Compound & Space group & Case & Method & Remark & Result & observed \\
\hline
LiBaLuTeO6 & F-43m & - & DFT (PBE) & - & D$_{calc}$ 7.178 g/cc; avg. NN distance r$_{NN}$ 2.119 Å; length of lattice vector a 7.949 Å; avg. NN distance at the Lu site (12 neighbors) 2.811 Å & - \\
Rb5SeCl3 & P-62m & on the lattice of K5SeCl3 & HSE06@PBE & - & theoretical minimum vertical band gap 1.651 eV & - \\
Ni$_2$Pd & P-3m1 & - & SCAN & - & net magnetic moment μ 0.6 μB/atom & - \\
Y$_3$Si$_6$N$_{11}$ & P4bm & -1% uniaxial strain along [001] & MACE-MPA-0+D3(BJ) (machine-learned potential) & - & strain energy 1.062 meV atom⁻¹; σ (uniaxial, tension positive) -2.914 GPa & - \\
NaLaHf$_2$O$_6$ & I-42m & - & MACE-MPA-0 (machine-learned potential) & - & lowest zone-center optical phonon frequency (negative if imaginary) -125.3 cm-1 & - \\
WS$_2$ & - & 2D form, +0.75% biaxial strain in its plane & DFT (PBEsol) & - & IP 5.8 eV & - \\
RuFeS$_4$ & P2/m & +0.5% biaxial strain in the (010) plane & DFT (PBEsol) & doubtful & static relative permittivity 25 & - \\
In$_2$GaAlO$_6$ & P-6m2 & at 9 GPa & GW (G0W0 from PBE) & - & theoretical VBM–CBM gap 3.6 eV & - \\
PbSi$_5$C$_5$Sn & P3m1 & +1.6% biaxial strain in the (0001) plane & DFT (LDA) & - & near-Fermi-level density of states (DOS, window half-width ≈ 0.4 eV) 0.142 states/eV per atom & - \\
GdFeO3 & Pm-3m & at 20 GPa & DFT (PBEsol) & - & average volume per atom 10 Å³/atom & GdFeO3 (Pnma) at ambient pressure: volume 11.50 Å³/atom (diffraction) \\
Ag$_2$CoF$_5$ & C2/c & - & PBE+U & - & maximum local spin moment 3.190 Bohr magnetons & - \\
InAl$_3$P$_2$As$_2$ & Pmm2 & at 1.5 GPa & PET-OMAD-S (machine-learned potential) & - & average volume per atom 22 Å³/atom & - \\
Sn$_2$S$_2$SeTe & P3m1 & +2% biaxial strain in the (0001) plane & PBE+D3(BJ) & - & strain perpendicular to the (0001) plane -2.174 % & - \\
WMoS$_3$Te & P3m1 & +3% biaxial strain in the (0001) plane, other dimensions held & PET-OMat-S+D3(BJ) (machine-learned potential) & - & strain energy 25.07 meV atom⁻¹; average in-plane stress (σ$_{xx}$ + σ$_{yy}$)/2 (tensile > 0) 6.694 GPa & - \\
Cs3LuCl3Br3 & R3m & at 1.5 GPa & DFT (PBE) & doubtful & hole effective mass m$_h$* harmonically averaged over directions 2.387 m_0 & - \\
CsK$_2$ScV$_2$O$_8$ & P-3m1 & -1% uniaxial strain along [11-20] & DFT (PBE) & - & length of lattice vector a 5.865 Å; c lattice constant 7.873 Å; D$_{calc}$ 3.463 g/cc; avg. NN distance r$_{NN}$ 2.000 Å; shortest Cs–neighbor distance in the first coordination shell 3.208 Å; longest Cs bond length in the first coordination shell 3.435 Å & - \\
BiSbSeTe$_2$ & - & 2D form & RPBE & doubtful & CBM depth below vacuum 4.5 eV & - \\
BeZnSeTe & R3m & - & DFT (PBEsol) & - & theoretical VBM–CBM gap 1.1 eV & - \\
Bi$_6$Te$_5$Se & P3m1 & - & GFN1-xTB (tight binding) & without LO-TO splitting & highest-frequency Γ mode without LO–TO splitting 205 cm-1 & - \\
FeTi2S4 & C2/m & - & DFT (PBEsol) & - & near-Fermi-level density of states (DOS, window half-width ≈ 0.2 eV) 0.549 states/eV per atom & - \\
In$_3$AlGa$_2$N$_6$ & P31m & - & DFT (r2SCAN) & - & enthalpy of formation -0.4 eV/atom & - \\
MgZnO$_2$ & Cm & -1.5% uniaxial strain along [100] & PBE0@PBE & - & theoretical minimum vertical band gap 4.319 eV & MgZnO2 (alloy, P63mc): band gap 4.5 eV (film) \\
Ta$_2$PbSiGe$_4$ & P-42m & -1% biaxial strain in the (001) plane & DFT (PBE) & - & near-Fermi-level density of states (DOS, window half-width ≈ 0.2 eV) 0.683 states/eV per atom; strain energy 0.743 meV atom⁻¹; average in-plane stress (σ$_{xx}$ + σ$_{yy}$)/2 (tensile > 0) -0.423 GPa & - \\
Mn$_2$SeTe & P-6m2 & +0.8% biaxial strain in the (0001) plane & DFT (PBE) & - & net magnetic moment μ 0.0 μB/atom & - \\